* Sc2ZrNiCu2AlGa2 [Amm2, No. 38]: DFT-PBEsol bulk modulus 121 GPa
* ZrNbW2N4 [P-6m2, No. 187]: MACE-MPA-0 (machine-learned potential) (remark: doubtful: it relaxed to a cell whose proportions differ from the given one's by over 8%) bulk modulus 242 GPa
* FeIrB [Fdd2, No. 43]: MACE-MPA-0 (machine-learned potential) bulk modulus 203 GPa
* Rh5Sn [Cmmm, No. 65]: DFT-PBEsol bulk modulus 250 GPa
* K2LiRhH6 [Fm-3m, No. 225]: DFT-PBEsol bulk modulus 34 GPa
* wurtzite HgSe [P63mc]: DFT-r2SCAN bulk modulus 50 GPa [lab value: HgSe (F-43m): bulk modulus 51.66 GPa (ultrasonic elastic constants)]
* PdGeSe [Pca21, No. 29]: PET-OMat-S (machine-learned potential) bulk modulus 95 GPa
* ordered MnPt5As0.5P0.5 [I4/mmm, No. 139]: DFT-r2SCAN bulk modulus 219 GPa
* Nb3V3Pt2 [R32, No. 155]: DFT-PBEsol bulk modulus 227 GPa
* BiMnSe3 [P21/m, No. 11]: DFT-PBEsol bulk modulus 41 GPa
* Ta3Nb2Ge [Cmmm]: PET-OMat-S (machine-learned potential) bulk modulus 175 GPa
* Hf2MoPtSi2 [Pmc21, No. 26]: DFT-PBEsol bulk modulus 198 GPa
* Sc2PBi [P63/mmc, No. 194]: DFT-PBEsol bulk modulus 82 GPa
* CdPbSn2Be2Se6 [Pm, No. 6]: PET-OMat-S (machine-learned potential) bulk modulus 28 GPa
* BaCu2Ge [C2/m, No. 12]: SevenNet-l3i5 (machine-learned potential) bulk modulus 54 GPa
* ordered Co3Ga2Sn0.5Ge1.5 [C2, No. 5]: PET-OMat-S (machine-learned potential) bulk modulus 127 GPa